Formula  Space group  Theory  Volume [Å³ per atom]  measured
Cu4Si2SeS5  Cm  PET-OMAD-S (machine-learned potential)  17.6  -
CoPt  I41/amd  SevenNet-l3i5 (machine-learned potential)  13.5  CoPt (P4/mmm): volume 13.34 Å³/atom (diffraction)
chalcopyrite ZnGeAs2  -  PBEsol  22.4  volume 22.40 Å³/atom (diffraction)
HfTa2Zr3GaBi2  Amm2  PBEsol  20.9  -
InSbTe3  Pnma  rVV10  36.2  -
AlGa4NP4  P1  r2SCAN  18.1  -
PdPtGe  P3m1  PBEsol  15.7  -
GeSnO4  P21/c  PBEsol  10.7  -